DFT results

GGA-PBEsol predicts that Mo2Ti (space group Fmmm) (ε_biax = +1.5% in the (010) plane, all other strains zero) has a mean nearest-neighbor separation of 2.706 Å, a d_min(Ti–first shell) of 2.745 Å and a longest Ti–X distance (X = first-shell neighbor) of 2.757 Å.
PBE+D3(BJ) predicts that Al3B5As8 (space group Pm) (at 1.5 GPa) has an atomic volume of 15.9 A^3/atom.
GGA-PBEsol gives C2NbSi (space group P3m1) ([1-100] axis strained uniaxially by -0.75%) a mean transverse strain ε_trans of 0.178 %.
GGA-PBE gives AuFeOTe (space group Cmme) (ε_biax = -2.25% in the (001) plane, all other strains zero) a net magnetic moment μ of 0.00 μ_B/atom.
GGA-PBEsol predicts that HfO8Ti2V (space group Cmm2) (+0.5% (100) biaxial strain) has a unit-cell parameter a of 6.513 Å, a b lattice parameter of 6.626 Å, a unit cell dimension c of 6.042 Å, a theoretical density of 5.773 g cm⁻³, a mean nearest-neighbor separation of 1.945 Å and a d_min(Hf–first shell) of 2.060 Å.
GGA-PBEsol predicts that HfO8Ti2Zr (space group Pmm2) ([001] axis strained uniaxially by +1.2%) has an atomic volume of 12.7 A^3/atom.
SCAN gives Sr3ZrSn2O9 (space group Cmmm) a computed lowest direct bandgap of 3.697 eV.
GGA-PBE predicts that AuPb4Rh (space group I422) has a lowest optical-branch frequency at the BZ center (negative for an imaginary mode) of 39.05 cm-1.
In experiments on unstrained TiO2 (P42/mnm), the volume is 10.40 Å³/atom (diffraction). PBE+D3(BJ)-ATM gives rutile TiO2 (space group P42/mnm) (-0.8% uniaxial strain along [001]) an atomic volume of 10.5 A^3/atom.
When AlN (wurtzite, P63mc) at ambient pressure is measured, the density is 3.27 g/cm³ (ceramic). When AlN (zincblende, F-43m) at ambient pressure is measured, a = 4.38 Å. r²SCAN gives AlN (space group F-43m) (under 3 GPa pressure) a unit-cell parameter a of 4.347 Å, a theoretical density of 3.314 g cm⁻³, a mean nearest-neighbor separation of 1.882 Å and a mean bond length between the Al site and its 4 nearest neighbours of 1.882 Å.
GGA-PBE predicts that Ga6NbV (space group C2/m) (remark: doubtful: it includes the strain energy of another functional's geometry) has an enthalpy of formation of -0.19 eV/atom.
Measurements on AlNi (Pm-3m) find a density of 5.86 g/cm³. GGA-PBE predicts that AlNi (space group P-6m2) has a theoretical density of 5.642 g cm⁻³, a mean nearest-neighbor separation of 2.486 Å, a unit-cell parameter a of 2.764 Å, a unit cell dimension c of 3.812 Å and a mean bond length between the Al site and its 12 nearest neighbours of 2.625 Å.